Computed values

Task: estimate the r2SCAN result for W2ReSi2 in I4/mmm.
Answer: atomic volume 14.1 Å³/atom

Task: estimate the HSE06 result for triclinic RbNbO3.
Answer: theoretical minimum direct energy gap 5.07 eV

Q: What does HSE06 give for Ba4Bi2O in I4mm?
A: The theoretical minimum direct energy gap is 1.07 eV.

Q: What does r²SCAN+rVV10 give for SrCuScTe3 in Cmcm?
A: The net spin moment is 0.00 μB/atom.

Task: estimate the r²SCAN+rVV10 result for KAgI2 in I4/mcm.
Answer: dn_avg/dP 40.00 10⁻³ per GPa, largest stress-optical coefficient 15.57 per TPa, maximum M2 (longitudinal acoustic mode) 41.6 10⁻¹⁵ s³/kg and highest value of the Brillouin figure n⁷p²/(ρv) 530.4 10⁻⁹ m² s/kg

Task: estimate the r2SCAN result for U2OsC2 in I4/mmm.
Answer: crystallographic density Dx 15.25 g/cm^3, formation energy with respect to competing phases -53 meV/atom, cohesive energy per atom 7.14 eV/atom and DOS at EF 0.40 per eV per atom

Q: What does optB86b-vdW give for 1T-Nb2CS2 in P-3m1?
A: The atomic volume is 15.9 Å³/atom.
When it is measured, the volume is 15.82 Å³/atom (diffraction).

Q: What does PBEsol give for CaSnAs in P4/nmm?
A: The ρel-ph (T = 300 K, lowest-resistivity direction) is 19.94 μΩ-cm, the ratio of the largest to the smallest principal resistivity is 4.67, the electron-phonon resistivity at 77 K in the Ziman approximation is 5.43 μΩ-cm, the phonon-limited (1/ρ)(dρ/dT) at room temperature is 0.35 % per K, the Drude scattering time τ at room temperature is 9.7 fs and the plasma frequency (PBEsol) is 4.32 eV.

Q: What does r2SCAN give for MgTaOs2 in Fm-3m?
A: The atomic volume is 15.3 Å³/atom.

Task: estimate the r²SCAN+rVV10 result for LaLuSe3 in Cmcm.
Answer: theoretical VBM–CBM gap 0.74 eV

Q: What does PBE give for Zr3Mo3As2P in P-62m?
A: The smallest principal value of the plasma frequency tensor is 1.81 eV, the maximum directional plasma frequency ωp,max is 3.06 eV, the r.m.s. velocity on the Fermi surface is 2.93 10⁵ m/s, the resistivity–MFP product is 29.2 10⁻¹⁶ Ω m², the resistivity–mean free path product along the most favorable axis is 17.2 10⁻¹⁶ Ω m² and the resistivity scaling figure of merit ρ0 × λ (worst axis) is 44.9 10⁻¹⁶ Ω m².

Task: estimate the derived from G₀W₀@r²SCAN result for 2H-SnS2.
Answer: theoretical abs(Eg(G0W0) − 1.7 eV) 0.88 eV

Q: What does r²SCAN+rVV10 give for Rb2PdC2 in P-3m1?
A: The net spin moment is 0.00 μB/atom.

Q: What does r2SCAN give for Os2Au3Al3 in P4/mmm?
A: The atomic volume is 15.1 Å³/atom.

Q: What does DD-r²SCANH with spin-orbit coupling give for BaMgHF3 in Cmc21?
A: The theoretical VBM–CBM gap is 8.85 eV.

Q: What does r2SCAN give for Ti2MnBe2 in Fdd2?
A: The largest atomic magnetic moment is 2.86 μB, the volume magnetization μ0M is 0.20 T, the absolute value of the spin polarization at EF is 28 % and the energy advantage of parallel spin alignment over the best alternative arrangement is 4.4 meV per magnetic atom.

Task: estimate the r²SCAN+rVV10 result for CsLiThSe3 in Cmcm.
Answer: atomic volume 31.1 Å³/atom

Task: estimate the r2SCAN result for LiYSe2 in Cm.
Answer: ΔHf -1.95 eV/atom

Q: What does HSE06 give for cubic perovskite CsCdF3 in Pm-3m?
A: The theoretical VBM–CBM gap is 5.42 eV.

Task: estimate the r²SCAN+rVV10 result for CaMgCd4Sb4 in P-3m1.
Answer: net spin moment 0.00 μB/atom

Task: estimate the r2SCAN result for BiAuO3 in Pnma (temperature: 300).
Answer: four-phonon (4ph) share of scattering among the phonons responsible for heat transport at room temperature from the Peierls–Boltzmann equation in r2SCAN 9 % and phonon mean free path at 50% cumulative lattice thermal conductivity at room temperature (BTE, r2SCAN) 34.9 nm

Task: estimate the r2SCAN result for MgHg3 in Pm-3m.
Answer: net spin moment 0.00 μB/atom

Q: What does r2SCAN give for tetragonal LiYO2 in I4_1/amd?
A: The crystallographic density Dx is 4.16 g/cm^3, the formation energy with respect to competing phases is 32 meV/atom and the cohesive energy per atom is 5.99 eV/atom.
Experimentally, LiYO2 (phase not stated) has a density of 4.12 g/cm³.

Task: estimate the PBE result for Y2MgAu2 in P4/mbm (wavelength: 633, thickness: 10).
Answer: minimum plasma energy over polarizations 3.86 eV, energy of the lowest plasmon mode 11.87 eV, L* colour parameter 79 and hyperbolic bandwidth 0.00 eV

Q: What does r²SCAN+rVV10 give for LaOBr3 in Cmc2_1?
A: The theoretical Kane energy at the minimum direct band gap is 0.00 eV.

Q: What does r2SCAN give for CsNbWO6 in P2_12_12_1?
A: The crystallographic density Dx is 5.93 g/cm^3, the formation energy with respect to competing phases is -32 meV/atom and the cohesive energy per atom is 6.22 eV/atom.

Q: What does HSE06 give for In2AsSeBr in Pmn21?
A: The theoretical minimum direct energy gap is 1.55 eV, the crystallographic density Dx is 4.63 g/cm^3 and the formation energy with respect to competing phases is 12 meV/atom.

Task: estimate the PBEsol result for a (210) slab of Nb6SnBi in Pm-3.
Answer: surface formation energy 2.10 J/m²

Q: What does isotropic Eliashberg theory in PBEsol give for CaZn2Al2 in I4/mmm?
A: The superconducting transition temperature from isotropic Eliashberg theory is 0.0 K.

Task: estimate the r²SCAN+rVV10 result for Zn2GaAsTe2 in Imm2.
Answer: averaged effective mass of the heavier carrier type (electron or hole) 0.43 m₀

Task: estimate the PBE result for CoRu2Ga3Ge2 in P-1.
Answer: crystallographic density Dx 8.57 g/cm^3, formation energy with respect to competing phases 32 meV/atom, cohesive energy per atom 4.53 eV/atom and DOS at EF 0.08 per eV per atom

Task: estimate the r2SCAN result for SrZnInP2 in R-3m.
Answer: ΔHf -0.81 eV/atom